First-principles data

- trigonal F6Li2Zr: HSEsol (remark: without LO-TO splitting) highest optical phonon frequency at Γ 591 cm^-1
- K2ZnSn2Se6 in P4/ncc: PBE+D3 volume per atom 29.3 A^3/atom; vs expt.: volume 29.55 Å³/atom (293 K, diffraction)
- CuK2NbS4 in Fddd, no. 70, geometry: r2SCAN-rVV10: HSE06 with spin-orbit coupling calculated smallest direct band-gap energy Eg,dir 3.20 eV
- L12 Rh3Ta in Pm-3m, no. 221: r²SCAN+rVV10 cohesive energy 7.11 eV atom⁻¹
- B1 CrN: vdW-DF-cx incompressibility 269 GPa; vs expt.: bulk modulus 257 GPa (powder, 300 K, synchrotron X-ray diffraction in a large-volume press)
- cristobalite-type BO4P: r2SCAN meta-GGA cohesive energy 5.97 eV atom⁻¹
- δ-AsNaSe2: B3LYP calculated band gap Eg 2.26 eV; vs expt.: AsNaSe2 (gamma, monoclinic Pc): band gap 1.87 eV (powder, 300 K, diffuse reflectance)
- β-GaS: revPBE+D3 lattice parameter a 3.578 Å, c-axis lattice parameter 15.124 Å; vs expt.: a = 3.59 Å
- XA-type CoFe2Si: vdW-DF-cx magnetization M 1.23 μ_B/atom; vs expt.: saturation moment per atom 1.3 μB (polycrystal, 1.8 K, SQUID magnetometry)
- hcp Cd in P63/mmc: optB86b-vdW lattice parameter a 2.988 Å, c-axis lattice parameter 5.594 Å; vs expt.: a = 2.97, c = 5.61 Å (hcp, 298 K)
- Co3Al2Si3O12 in Ia-3d: optB86b-vdW site-resolved spin magnetic moment of Co 2.55 μ_B
- filled skutterudite CeFe4P12: BEEF-vdW incompressibility 153 GPa; vs expt.: bulk modulus 162 GPa (filled skutterudite, high-pressure X-ray diffraction)
- rock-salt RbBr in Fm-3m: vdW-DF-cx effective isotropic shear modulus μ 6.68 GPa, polycrystalline elastic modulus E 17.1 GPa, Poisson's ratio (polycrystalline average) 0.279, elastic stiffness c11 33.5 GPa, elastic stiffness c12 2.6 GPa, elastic stiffness c13 2.6 GPa; vs expt.: shear modulus 6.35 GPa (rock salt, single crystal, 300 K, Hill average of measured single-crystal constants, ultrasonic pulse), Young's modulus 17 GPa (polycrystal, 298 K), Poisson's ratio 0.267 (298.15 K), C11 31.85 GPa (rock salt, single crystal), C12 5 GPa (295 K)
- matlockite-type BaClF: vdW-DF2 volume per atom 24.9 A^3/atom; vs expt.: volume 23.56 Å³/atom (diffraction)
- scheelite-type BaO4W in I4_1/a, no. 88: PBEsol, at 300 K with vibrations, on the crystal relaxed again in that volume per atom 16.7 A^3/atom
- defect chalcopyrite HgGa2S4 in I-4: r²SCAN+D3 volume per atom 22.4 A^3/atom; vs expt.: volume 22.21 Å³/atom (diffraction)